DFT results

Within PBEsol, SiSn (Cm) (uniaxially strained by -2% along [010]) is found to have an average volume per atom of 26 Å^3/atom.
Within LDA, MoSb2 (Pnnm) is found to have an average volume per atom of 23 Å^3/atom.
Pb2CdFeO4 (Pmmm) was studied in PBEsol, where its average volume per atom equals 15 Å^3/atom.
W3MoSi8 (P2/m) (uniaxially strained by +2.4% along [001]) was studied in PET-OMat-S (machine-learned potential), where its average volume per atom equals 14 Å^3/atom.
Within PBE, C3Si5 (R3m) is found to have an average volume per atom of 13 Å^3/atom.
Within LDA, tetragonal cesium superoxide (pressure: 4 GPa) is found to have an average volume per atom of 19 Å^3/atom. When CsO2 (I4/mmm) at ambient pressure is measured, the volume is 24.55 Å³/atom (diffraction).
vacancy-ordered double perovskite cesium tin(IV) chloride was studied in CHGNet 0.3.0 (machine-learned potential), where its average volume per atom equals 35 Å^3/atom. In the lab, it shows a volume of 30.97 Å³/atom (diffraction).
Within PET-OMAD-S+D3(BJ) (machine-learned potential), BiSbSeTe2 (C2/m) (C2/m order with 56% unlike pairs) is found to have an average volume per atom of 29 Å^3/atom.
Within PBEsol, Na2H2OS (Pm) (uniaxially strained by +0.8% along [001]) is found to have an average volume per atom of 14 Å^3/atom.
Within SCAN, YAl2Si2 (P-3m1) is found to have an average volume per atom of 20 Å^3/atom. As measured, it has a volume of 20.06 Å³/atom (diffraction).
Au3Cu4 (Imm2) (biaxially strained by +1% in the (001) plane) was studied in EAM (force field) (remark: doubtful: it relaxed to a cell whose proportions differ from the given one's by over 8%), where its average volume per atom equals 14 Å^3/atom.
C40 vanadium disilicide (P6_422) (uniaxially strained by -1.6% along [11-20]) was studied in SevenNet-0 (machine-learned potential), where its average volume per atom equals 13 Å^3/atom. As measured, unstrained VSi2 (P6422) has a volume of 12.82 Å³/atom (diffraction).